Computed values

HSE06 hybrid DFT gives Mn(Bi) (site 2 of 2) in rhombohedral BaBiO3 (space group R-3) (1 out of 6) (remark: doubtful: the moment doesn't fit the electron count, so bands are partly filled on this k-mesh) a net spin moment of the cell of 3.5 μB and a largest spin moment on one atom of 3.158 μB. r2SCAN meta-GGA predicts that the (010) surface of TiSi (space group Cmcm) (18.6 Å film) has a density of states within about 0.2 eV of the Fermi level of 0.650 states/eV per atom. HSE06 hybrid DFT gives the (100) face of monoclinic MgAu8Al2 (space group C2/m) (13.8 Å thick film) (remark: doubtful) a density of states within about 0.2 eV of the Fermi level of 0.192 states/eV per atom. r²SCAN+rVV10 predicts that neutral V(Ba) (site 1 of 2) in trigonal Ba3ScFe2O9 (space group P-3m1) (pure-element reservoirs, 30-atom supercell) (remark: doubtful: the cell isn't fully relaxed) has a formation energy of 9.66 eV. SOGGA gives a neutral W vacancy (site 1 of 5) in W5MoIr5Cu (space group Pm) (24-atom cell, from the pure elements) (remark: doubtful: it includes the strain energy of another functional's geometry) a formation energy of 3.82 eV. optB88-vdW predicts that the (110) face of cubic SnCoGe (space group F-43m) (10.4 Å thick film) (remark: doubtful: the k-mesh, or the interpolation on it, may be too coarse) has a density of states within about 0.2 eV of the Fermi level of 0.734 states/eV per atom. DFT (PBEsol) predicts that the (0001) face of rhombohedral Fe2Co3 (space group R-3m) (4.0 Å thick film) has a density of states within about 0.2 eV of the Fermi level of 1.125 states/eV per atom, a spin polarisation near the Fermi level of -75.80 %, a largest spin moment on one atom of 2.668 μB and an orbital moment of the most magnetic element of 0.049 μB. r2SCAN meta-GGA predicts that tetragonal Mg9InGa2 (space group P4/mmm) has a lattice constant a of 4.381 Å and a lattice constant c of 13.01 Å. rev-vdW-DF2 predicts that neutral V(Pt) (site 1 of 5) in trigonal ordered PtSe1.4Te0.6 (space group P3m1) (pure-element reservoirs, 45-atom supercell) (remark: doubtful) has a formation energy of 1.68 eV. r²SCAN+rVV10 gives monoclinic ordered In0.5Al0.5Se0.875S0.125 (space group Pm) a mean distance from S to its nearest neighbour of 2.330 Å and a mean distance from Se to its nearest neighbour of 2.357 Å. r²SCAN+SOC gives the (10-10) face of hexagonal Au3Cu (space group P63/mmc) (9.7 Å thick film) (remark: doubtful) a work function of 5.16 eV. DFT (PBEsol) predicts that the (100) face of orthorhombic MgNiO3 (space group Pnma) (10.2 Å thick film) has a work function of 6.21 eV. HISS gives rock salt SnSe a volume of 27.0 Å³/atom. As measured, SnSe (Fm-3m) has a volume of 27.27 Å³/atom (diffraction). r2SCAN meta-GGA predicts that N(O) (site 2 of 4) in triclinic VP2O7 (space group P1) (1 out of 28) has a net spin moment of the cell of 3 μB and a largest spin moment on one atom of 0.784 μB. AM05 gives monoclinic Sc3InAl2N6 (space group C2/m) a calculated widest gap near the Fermi level of 1.149 eV and a calculated gap between filled and empty levels of 1.149 eV. r2SCAN meta-GGA gives C(B) in hR24-WB3 (space group R-3m) (1 out of 24) a density of states within about 0.4 eV of the Fermi level of 0.123 states/eV per atom.